First-principles data

Task: estimate the the RPA on the bulk modulus (on r2SCAN's orbitals) result for Bi2Ta3S6 (bismuth tantalum sulfide) (space group P63/mcm, No. 193).
Answer: RPA bulk modulus 79.4 GPa

Q: What does r2SCAN+rVV10 give for AgHg2InSe4 (silver mercury indium selenide) (space group I-42m, No. 121)?
A: The bulk elastic modulus is 51 GPa.

Q: What does HSE06 give for HfSiO4 (space group I41/amd)?
A: The volume per atom is 10.8 A^3/atom.
As measured, it has a volume of 10.73 Å³/atom (diffraction).

Task: estimate the r²SCAN result for a (101)-oriented surface of Cs2HgSnSe4 (cesium mercury tin selenide) (space group I-42m, No. 121).
Answer: surface formation energy 0.24 J/m2

Task: estimate the r²SCAN result for ordered Hf0.75Ti0.25N (space group R-3m, No. 166).
Answer: volume per atom 11.1 A^3/atom

Task: estimate the r2SCAN+rVV10 result for rock salt yttrium arsenide (space group Fm-3m, No. 225).
Answer: computed energy gap 0.00 eV

Q: What does r²SCAN give for RbNiH3 (rubidium nickel hydride) (space group P63/mmc, No. 194)?
A: The volume per atom is 13.8 A^3/atom.

Task: estimate the HSE06 result for lanthanum chromite (space group Pnma, No. 62).
Answer: computed energy gap 4.41 eV
In experiments on it, the band gap is 3.21 eV (powder).

Q: What does r²SCAN give for VTe5 (space group Cmcm)?
A: The net magnetization is 0.00 μB/atom.

Task: estimate the HSE06 result for AlCuTeSe (space group I212121, No. 24).
Answer: computed energy gap 1.83 eV

Q: What does r2SCAN+rVV10 give for Ra5Sb2O2 (space group P4/mmm, No. 123)?
A: The bulk elastic modulus is 38 GPa.

Q: What does r²SCAN give for Pb3Zn3V2TeO14 (space group P321)?
A: The bulk elastic modulus is 64 GPa.